Computed values

r2SCAN meta-GGA run on B1 sodium bromide finished: conduction-band effective mass = 0.32 m0
DFT (PBEsol) run on zinc-blende ZnS [F-43m, #216], uniaxially strained by +1% along [111] finished: lowest ω_opt(Γ) (< 0 if imaginary) = 275.9 1/cm, direction-averaged lattice contribution to the thermal conductivity at 300 K = 39.70 W/(m K), lattice thermal conductivity perpendicular to the c axis at 300 K = 39.67 W/(m K), c-axis lattice thermal conductivity at 300 K = 39.76 W/(m K), lattice thermal conductivity (κ_xx + κ_yy + κ_zz)/3 at 300 K with one isotope per element = 45.37 W/(m K); vs experimental value: unstrained ZnS (F-43m): thermal conductivity = 27 W/(m K) (300 K); unstrained ZnS (zincblende, F-43m): thermal conductivity = 26.4 W/(m K) (273 K, mineral)
DFT (PBEsol) run on rhombohedral AsBInN [R3m, #160] finished: enthalpy of formation = -0.1 eV/atom
r2SCAN meta-GGA run on AlB2-type yttrium disilicide, same cell size and shape as YGa2 finished: DOS near E_F (about ±0.2 eV) = 0.576 states/eV per atom, average v_F = 7.336 10⁵ m/s, Drude ħω_p (rms average over x, y and z) = 6.963 eV, ħω_p,ab = 7.788 eV, intraband plasma frequency ω_p (E ∥ c) = 4.915 eV, ρ_0λ averaged over transport directions = 8.389 10⁻¹⁶ Ω m²
vdW-DF run on antifluorite lithium telluride, uniaxially strained by +1.2% along [111] finished: cell volume per atom = 25 Å³/atom; vs experimental value: unstrained Li2Te (Fm-3m): volume = 22.93 Å³/atom (diffraction)
PET-OMat-S (machine-learned potential) run on B2 LiMg finished: cell volume per atom = 20 Å³/atom
DFT (PBE) run on calcium carbide-I finished: enthalpy of formation = -0.1 eV/atom; vs experimental value: formation enthalpy = -62.7 kJ/mol (298 K)
r2SCAN meta-GGA run on cubic InPt3 [Pm-3m, #221], same cell size and shape as Ag3In finished: calculated bandgap energy = 0.0 eV; vs experimental value: unstrained InPt3 (Cu3Au type, Pm-3m): band gap = 0 eV (a metal, no gap)
GW (G₀W₀@LDA) run on rock-salt magnesium selenide, at 1.5 GPa finished: calculated minimum vertical band gap = 3.757 eV; vs experimental value: MgSe (zinc blende, F-43m) at ambient pressure: band gap = 4.05 eV (300 K)
DFT (PBEsol) run on tetragonal C2TaTi [P4/mmm, #123] (remark: doubtful) finished: DOS near E_F (about ±0.4 eV) = 0.298 states/eV per atom, enthalpy of mixing ΔH_mix from the Fm-3m end members TaC and TiC = -58.09 meV/atom
DFT (PBEsol) run on PtCu3 [Pm-3m] finished: DOS near E_F (about ±0.2 eV) = 0.474 states/eV per atom, average v_F = 5.085 10⁵ m/s, Drude ħω_p (rms average over x, y and z) = 6.623 eV, ρ_0λ averaged over transport directions = 8.558 10⁻¹⁶ Ω m²
PET-OMAD-S (machine-learned potential) run on HfSnO4 [I41md] finished: arithmetic mean of the Voigt and Reuss shear moduli = 73.90 GPa, Young's modulus (Voigt–Reuss–Hill average) = 197.2 GPa, maximum phonon frequency at Γ (simulation cell) = 761.2 1/cm, enthalpy of mixing ΔH_mix from the P42/mnm end members SnO2 and HfO2 = 25.96 meV/atom, Hill-averaged Poisson ratio = 0.334, longitudinal wave speed c_L in a polycrystal = 6.045 km s⁻¹